Q: What does r2SCAN+rVV10 give for molybdenum(IV) selenide in R-3m?
A: The density of states within about 0.2 eV of the Fermi level is 0.357 states/eV per atom.

Q: What does hybrid DFT (HSE06) give for Au3Pd7 intermetallic in C2/m?
A: The formation energy is -0.09 eV per atom.

Q: What does hybrid DFT (HSE06) give for Pt6TeSe7 in Cm?
A: The computed band gap is 0.00 eV.

Q: What does DFT (PBEsol) give for CaGdSeS in P4mm (remark: not the ground state)?
A: The magnetic moment is 1.71 μB per atom.

Q: What does DFT-LDA give for LiIO3 in P63 (+2% uniaxial strain along [0001], other dimensions held)?
A: The electron effective mass is 0.60 electron masses.

Q: What does optPBE-vdW give for MnFe14Al intermetallic in Cmmm (uniaxial [001] strain of +1.5%)?
A: The density of states within about 0.4 eV of the Fermi level is 1.064 states/eV per atom, the spin polarisation near the Fermi level is 24.11 % and the largest spin moment on one atom is 2.173 μB.

Q: What does DFT (PBEsol) give for BaCrPO6 in P312 (on the lattice of BaMoPO6)?
A: The magnetic moment is 0.11 μB per atom.

Task: estimate the DFT (r2SCAN) result for Ge3Sn8C in P3m1 (under biaxial strain of +3% in the (0001) plane).
Answer: strain normal to the (0001) plane -1.407 %

Q: What does DFT (r2SCAN) give for B2AsBi in R3m (-2% uniaxial strain along [11-20])?
A: The energy relative to the unstrained cell is 4.729 meV/atom and the uniaxial stress, positive in tension is -4.522 GPa.

Task: estimate the DFT (PBEsol) result for PdHgIn4 intermetallic in P4/mmm (in the PdZnIn4 lattice).
Answer: mean distance to the nearest neighbour 2.738 Å and mean distance from the Hg site to its 8 nearest neighbours 2.842 Å

Q: What does DFT (r2SCAN) give for HfRhPb in Pnma (on the lattice of HfRhGe)?
A: The bulk modulus is 296 GPa.

Q: What does MVS give for gadolinium chromium oxide (Gd2CrO6) in I-42m?
A: The magnetic moment is 1.56 μB per atom.

Task: estimate the DFT (PBEsol) result for tetragonal barium tungsten oxide (under biaxial strain of -0.75% in the (001) plane).
Answer: volume 16.4 Å³ per atom

Q: What does DFT (r2SCAN) give for PdO2F in C2221 (+3% biaxial strain in the (010) plane)?
A: The density of states within about 0.2 eV of the Fermi level is 0.494 states/eV per atom, the energy relative to the unstrained cell is 9.321 meV/atom and the mean in-plane stress, positive in tension is 3.833 GPa.

Task: estimate the hybrid DFT (HSE06) result for ordered Ta0.5Nb0.5Rh3 in P4/mmm ((001) in-plane biaxial strain of -4.5%, no out-of-plane cell relaxation).
Answer: density of states within about 0.2 eV of the Fermi level 0.309 states/eV per atom

Task: estimate the r2SCAN+rVV10 result for Hg6S4SeTe in P3m1 (uniaxial [11-20] strain of -1%).
Answer: computed band gap 0.00 eV

Task: estimate the optB88-vdW result for NbW2S3Te3 in Cm (under biaxial strain of -1.2% in the (100) plane).
Answer: density of states within about 0.2 eV of the Fermi level 0.416 states/eV per atom

Task: estimate the SevenNet-0 (machine-learned potential) result for zinc lead selenide (Zn2PbSe4) in I-42m (in the Zn2SnSe4 lattice).
Answer: elastic constant C44 10.63 GPa, Poisson's ratio (Hill average) 0.373, longitudinal speed of sound in a polycrystal 2.808 km/s, transverse speed of sound in a polycrystal 1.263 km/s and elastic Debye temperature 141.9 K

Q: What does DFT (r2SCAN) give for Ta2Co2Al intermetallic in P4/mbm (under biaxial strain of +3% in the (001) plane) (remark: doubtful)?
A: The energy relative to the unstrained cell is 20.30 meV/atom.

Q: What does hybrid DFT (HSE06) give for calcium tantalum nitride (Ca2TaN3) in C2/m?
A: The computed band gap is 1.84 eV.

Q: What does vdW-DF give for Mg3HfIr8 intermetallic in P3m1 (remark: doubtful: it includes the strain energy of another functional's geometry)?
A: The formation energy is -0.43 eV per atom.

Task: estimate the r2SCAN+rVV10+SOC result for ordered Hf0.25Zr0.25Ti1.5Mn in I4/mmm (20 GPa) (remark: doubtful: the average over energy may be far from the value at the Fermi level itself, and can even change the other way).
Answer: density of states within about 0.4 eV of the Fermi level 1.009 states/eV per atom

Task: estimate the DFT (r2SCAN) result for ZrTaAl intermetallic in P63/mmc.
Answer: elastic constant C33 325.2 GPa, elastic constant C44 63.50 GPa, Poisson's ratio (Hill average) 0.274, longitudinal speed of sound in a polycrystal 5.254 km/s, transverse speed of sound in a polycrystal 2.930 km/s and elastic Debye temperature 366.5 K

Task: estimate the SevenNet-l3i5 (machine-learned potential) result for KZn2BO3F2 in R32.
Answer: formation energy -2.19 eV per atom

Measurements on Ni0.5Pt0.5 (alloy, Fm-3m) find an ordered moment of 0.28 μB (for Ni, magnetic diffuse neutron scattering).
Task: estimate the hybrid DFT (HSE06) result for L10 NiPt in P4/mmm.
Answer: density of states within about 0.2 eV of the Fermi level 0.363 states/eV per atom, spin polarisation near the Fermi level -39.48 % and largest spin moment on one atom 1.290 μB

Task: estimate the HSE06+D3(BJ) result for C3H6N8 in P-1.
Answer: computed smallest direct gap 5.293 eV

Task: estimate the GAM result for Co9ZnGa2 intermetallic in P4/mmm (8 GPa).
Answer: volume 11.2 Å³ per atom

Task: estimate the SOGGA result for Mn2NiPdAl4 intermetallic in Pmmm.
Answer: density of states within about 0.4 eV of the Fermi level 0.524 states/eV per atom, spin polarisation near the Fermi level -31.16 % and largest spin moment on one atom 2.119 μB

Task: estimate the optB88-vdW result for As8Te3 in R-3m.
Answer: computed band gap 0.00 eV

Q: What does DFT (r2SCAN) give for GdSn intermetallic in Pm-3m (in the LaSn lattice)?
A: The mean Fermi velocity is 4.332 10⁵ m/s, the spin polarisation near the Fermi level is 46.36 % and the largest spin moment on one atom is 6.950 μB.

Q: What does HSE12s give for C5H6N2S5 in P-1?
A: The computed smallest direct gap is 1.922 eV.

Q: What does MACE-MPA-0 (machine-learned potential) give for ordered CdS0.25Te0.75 in R3m?
A: The bulk modulus is 36 GPa.